{"compound": "intermetallic BaSc4Ir4", "space_group": "No. 129", "method": "r²SCAN", "formation energy from the elements [eV per atom]": -0.94}
{"compound": "CuTe (copper telluride)", "space_group": "No. 216", "method": "r²SCAN", "formation energy from the elements [eV per atom]": -0.06, "observed": "CuTe (Pmmn): formation enthalpy = -23.5 kJ/mol (give or take 0.016, at 298 K, from the electromotive force of cells)"}
{"compound": "W7Mn2Pt3", "space_group": "P4/mmm", "method": "r²SCAN", "formation energy from the elements [eV per atom]": -0.14}
{"compound": "Zn4Be16Se19 (zinc beryllium selenide)", "space_group": "No. 82", "method": "r2SCAN+rVV10", "formation energy from the elements [eV per atom]": -0.86}
{"compound": "CsNaLa2Th5Sb8", "space_group": "P-3m1", "method": "r2SCAN+rVV10", "formation energy from the elements [eV per atom]": -1.10}
{"compound": "Cd30S8Se24Sn", "space_group": "No. 215", "method": "r2SCAN+rVV10", "formation energy from the elements [eV per atom]": -0.69}
{"compound": "O3SeSr", "space_group": "No. 62", "method": "r2SCAN+rVV10", "formation energy from the elements [eV per atom]": -2.07, "observed": "O3SeSr (phase not stated): formation enthalpy = -250.4 kcal/mol (298 K)"}
{"compound": "Al7O10 (aluminum oxide)", "space_group": "No. 12", "method": "r²SCAN", "formation energy from the elements [eV per atom]": -3.20}
{"compound": "Ge3O9SiSr", "space_group": "No. 143", "method": "HSE", "formation energy from the elements [eV per atom]": -2.21}
{"compound": "Zr3SnO8 (zirconium tin oxide)", "space_group": "No. 215", "method": "r²SCAN", "formation energy from the elements [eV per atom]": -3.23}
{"compound": "Bi2ZnO6 (bismuth zinc oxide)", "space_group": "No. 136", "method": "r²SCAN", "formation energy from the elements [eV per atom]": -1.05}
{"compound": "Pt3Ge2 (platinum germanide)", "space_group": "No. 62", "method": "r²SCAN", "formation energy from the elements [eV per atom]": -0.44}
{"compound": "AgBiS2", "space_group": "Fd-3m", "method": "r2SCAN+rVV10", "formation energy from the elements [eV per atom]": -0.33, "observed": "AgBiS2 (phase not stated): formation enthalpy = -118.6 kJ/mol (298 K, EMF)"}
{"compound": "BaCaSi (barium calcium silicide)", "space_group": "No. 62", "method": "r²SCAN", "formation energy from the elements [eV per atom]": -0.53}
{"compound": "Ta2CdC (tantalum cadmium carbide)", "space_group": "No. 166", "method": "GGA-PBEsol", "formation energy from the elements [eV per atom]": -0.43}
{"compound": "Ca2O7SbTa", "space_group": "No. 115", "method": "r²SCAN", "formation energy from the elements [eV per atom]": -2.83}